According to PBEsol, Cd<sub>3</sub>Se<sub>2</sub>Te (Cmc2<sub>1</sub>) has a lattice parameter along the a axis of 4.401 angstrom, a b-axis lattice constant of 22.86 angstrom, a cell parameter along the c axis of 7.187 angstrom, a mass per unit volume of 5.721 g cm⁻³, a mean nearest-neighbour (NN) spacing of 2.665 angstrom and a shortest center-to-vertex distance in the Cd coordination polyhedron of 2.633 angstrom.
According to PBEsol, Ba<sub>3</sub>N (P6<sub>3</sub>/mcm) has a lattice parameter along the a axis of 7.536 angstrom and a mass per unit volume of 4.171 g cm⁻³. Measurements on Ba3N (P63/mcm) find a = 7.642, c = 7.05 Å (experimental cell).
According to PBE, Pt<sub>2</sub>NCl (P4<sub>2</sub>) (+1% biaxial strain parallel to (001)) has a lattice parameter along the a axis of 7.586 angstrom, a cell parameter along the c axis of 5.918 angstrom, a mass per unit volume of 8.574 g cm⁻³, a mean nearest-neighbour (NN) spacing of 2.015 angstrom, a shortest center-to-vertex distance in the Cl coordination polyhedron of 2.329 angstrom and a longest center-to-vertex distance in the Cl coordination polyhedron of 2.486 angstrom.
According to rVV10, Al<sub>2</sub>NCl (P3m1) (under 2 GPa) has a lattice parameter along the a axis of 3.148 angstrom, a cell parameter along the c axis of 32.17 angstrom, a mass per unit volume of 2.489 g cm⁻³, a mean nearest-neighbour (NN) spacing of 2.172 angstrom, a shortest center-to-vertex distance in the Cl coordination polyhedron of 2.515 angstrom and a longest center-to-vertex distance in the Cl coordination polyhedron of 2.541 angstrom.
According to PBEsol, an isolated sheet of GeSe (uniaxially strained in-plane by -1%, normal to a shortest lattice vector) has a lattice parameter along the a axis of 3.958 angstrom, a b-axis lattice constant of 4.010 angstrom, a mean nearest-neighbour (NN) spacing of 2.505 angstrom, a distance between the outermost atomic planes of 2.660 angstrom, a shortest center-to-vertex distance in the Se coordination polyhedron of 2.505 angstrom and a longest center-to-vertex distance in the Se coordination polyhedron of 2.679 angstrom.
At the PBEsol level, Si7C3 (Imm2) (at 8 GPa) shows a lattice parameter along the a axis of 3.217 angstrom, a b-axis lattice constant of 3.375 angstrom, a cell parameter along the c axis of 24.70 angstrom, a mass per unit volume of 2.880 g cm⁻³, a mean nearest-neighbour (NN) spacing of 1.996 angstrom and a shortest center-to-vertex distance in the C coordination polyhedron of 1.886 angstrom.
According to PBEsol, CrNiSe<sub>2</sub> (P-3m1) ([1-100] axis strained uniaxially by -0.8%) has a lattice parameter along the a axis of 3.574 angstrom, a cell parameter along the c axis of 5.564 angstrom, a mass per unit volume of 7.210 g cm⁻³, a mean nearest-neighbour (NN) spacing of 2.476 angstrom, a shortest center-to-vertex distance in the Se coordination polyhedron of 2.464 angstrom and a longest center-to-vertex distance in the Se coordination polyhedron of 2.515 angstrom.
According to PBE, Ge<sub>2</sub>N<sub>2</sub>O (Cmc2<sub>1</sub>) (+0.5% biaxial strain parallel to (001)) has a lattice parameter along the a axis of 9.507 angstrom, a b-axis lattice constant of 5.879 angstrom, a cell parameter along the c axis of 5.190 angstrom, a mass per unit volume of 4.334 g cm⁻³, a mean nearest-neighbour (NN) spacing of 1.818 angstrom and a shortest center-to-vertex distance in the O coordination polyhedron of 1.794 angstrom. In experiments on Ge2N2O (Cmc21), a = 9.312, b = 5.755, c = 5.105 Å (time-of-flight neutron diffraction, on the paper's own axes).